DFT results

DFT (PBEsol) run on CaCuO2 [P4/mmm] finished: near-Fermi-level density of states (DOS, window half-width ≈ 0.2 eV) = 0.176 states/eV per atom, mean carrier speed at the Fermi energy = 6.684 10⁵ m/s, directionally averaged bare plasma frequency = 4.356 eV, in-plane Drude plasma frequency = 5.318 eV, Drude ħω_p (c-axis component) = 0.618 eV, direction-averaged ρλ = 18.26 10⁻¹⁶ Ω m²
PET-MAD-S 1.6 (machine-learned potential) run on zinc blende cadmium monosulfide, -1.2% biaxial strain parallel to (001) finished: E(ε) − E(0) = 0.893 meV atom⁻¹, average in-plane stress (tensile positive) = -0.480 GPa
PBE+D4 run on w-aluminium nitride, +0.5% biaxial strain parallel to (0001) finished: E(ε) − E(0) = 0.687 meV atom⁻¹, average in-plane stress (tensile positive) = 2.276 GPa
DFT (r2SCAN) run on CsZnCl3 [Pm-3m] finished: formation energy from the elements = -1.7 eV/atom
DFT (PBEsol) run on zinc blende indium mononitride finished: average volume per atom = 16 Å3/atom; vs measured: InN (P63mc): volume = 15.39 Å³/atom (diffraction)
DFT (PBEsol) run on breithauptite (NiSb) [P63/mmc], at 5 GPa finished: near-Fermi-level density of states (DOS, window half-width ≈ 0.2 eV) = 0.473 states/eV per atom, directionally averaged bare plasma frequency = 6.482 eV, in-plane Drude plasma frequency = 6.667 eV, Drude ħω_p (c-axis component) = 6.097 eV, direction-averaged ρλ = 9.821 10⁻¹⁶ Ω m², basal-plane ρλ = 9.560 10⁻¹⁶ Ω m²
DFT (r2SCAN) run on rock-salt HfC [Fm-3m], +2% biaxial strain in the (001) plane, other dimensions held finished: electrical resistivity at 300 K = 16 micro-ohm cm; vs measured: unstrained HfC (Fm-3m): resistivity = 40 μΩ cm (ceramic)
DFT (PBEsol) run on alpha-ditantalum carbide finished: bulk modulus B = 272 GPa
DFT (r2SCAN) run on HfNbN [P3m1], at the lattice parameters of HfMoN finished: phonon-induced electrical resistivity parallel to the basal plane at room temperature = 28.52 micro-ohm cm, ρph(300 K) along c = 21.78 micro-ohm cm, e-ph coupling constant = 0.219, electron mean free path (EMFP) at room temperature = 11.97 nm
DFT (PBE) run on Hf2TiC3 [P-3m1] finished: near-Fermi-level density of states (DOS, window half-width ≈ 0.2 eV) = 0.146 states/eV per atom
rVV10 run on KTaO3 [Pm-3m], -4.5% uniaxial strain along [001] finished: calculated Eg^dir = 2.749 eV; vs measured: unstrained KTaO3 (Pm-3m): smallest direct gap = 4.35 eV (single crystal, spectroscopic ellipsometry)
PBEsol+D3(BJ) run on SrNa [Pm-3m] finished: near-Fermi-level density of states (DOS, window half-width ≈ 0.2 eV) = 0.778 states/eV per atom, mean carrier speed at the Fermi energy = 5.844 10⁵ m/s, directionally averaged bare plasma frequency = 4.438 eV, direction-averaged ρλ = 16.29 10⁻¹⁶ Ω m²
DFT (PBEsol) run on MAX-phase Ti2CGe, +1% biaxial strain parallel to (0001) finished: near-Fermi-level density of states (DOS, window half-width ≈ 0.2 eV) = 0.398 states/eV per atom, E(ε) − E(0) = 2.626 meV atom⁻¹, average in-plane stress (tensile positive) = 3.139 GPa
DFT (PBE) run on ZB gallium monoarsenide (remark: doubtful: the gap is so narrow that the bands may be crossed or inverted) finished: calculated band gap Eg = 0.1 eV; vs measured: band gap = 1.43 eV (sphalerite, at Γ)
DFT (PBEsol) run on Al2BP3 [I-4m2], +1% uniaxial strain along [100], other dimensions held finished: calculated band gap Eg = 0.7 eV
GW (G0W0 from PBE) run on AlBNP [P3m1], [1-100] axis strained uniaxially by -1.5% finished: calculated Eg^dir = 2.277 eV
DFT (PBEsol) run on MoCoNiCu [I-4m2] finished: bulk modulus B = 250 GPa
DFT (PBE) run on rock-salt KCl [Fm-3m] finished: calculated band gap Eg = 5.0 eV; vs measured: band gap = 8.5 eV (rock-salt, approximate)
DFT (PBE) run on Pt [Fm-3m], +1.5% biaxial strain in the (001) plane finished: near-Fermi-level density of states (DOS, window half-width ≈ 0.2 eV) = 1.888 states/eV per atom, mean carrier speed at the Fermi energy = 4.005 10⁵ m/s, directionally averaged bare plasma frequency = 8.457 eV, in-plane Drude plasma frequency = 8.438 eV, Drude ħω_p (c-axis component) = 8.496 eV, direction-averaged ρλ = 3.655 10⁻¹⁶ Ω m²; vs measured: unstrained Pt (Fm-3m): plasma energy = 6.6 eV (300 K, infrared Drude fit), plasma energy = 5.15 eV (Drude fit by eye to infrared optical constants); unstrained Pt (fcc, Fm-3m): plasma energy = 5.15 eV (optical)
PW91 run on c-boron nitride, +1% biaxial strain parallel to (111) finished: hole effective mass (harmonic mean over directions) = 0.527 m_e, E(ε) − E(0) = 3.572 meV atom⁻¹, average in-plane stress (tensile positive) = 9.859 GPa
DFT (PBEsol) run on zinc-blende AlP [F-43m], -1% biaxial strain in the (001) plane finished: bulk modulus B = 90 GPa; vs measured: unstrained AlP (F-43m): bulk modulus = 95 GPa
DFT (PBEsol) run on TiTaMo2 [P4mm] (remark: without LO-TO splitting) finished: maximum zone-center phonon frequency (no LO-TO splitting) = 281 cm-1
PET-OMAD-S (machine-learned potential) run on fcc elemental lead, at 4 GPa finished: Voigt–Reuss–Hill shear modulus = 11.47 GPa, VRH Young's modulus = 32.37 GPa, elastic modulus C11 = 67.08 GPa, elastic modulus C12 = 57.25 GPa, elastic modulus C44 = 19.99 GPa, Poisson's ratio (Voigt–Reuss–Hill average) = 0.411; vs measured: Pb (Fm-3m) at ambient pressure: shear modulus = 5.5 GPa (293 K), Young's modulus = 16 GPa, C11 = 46.6 GPa (single crystal, 293 K, ultrasonic), Poisson's ratio = 0.44 (cast); Pb (fcc, Fm-3m) at ambient pressure: C12 = 42.29 GPa (single crystal, 300 K), C44 = 14 GPa (single crystal)
DFT (r2SCAN) run on AlB2-type VB2 [P6/mmm] finished: θD from the mean sound velocity = 1164 K; vs measured: Debye temperature = 850 K (calorimetric, low-temperature specific heat)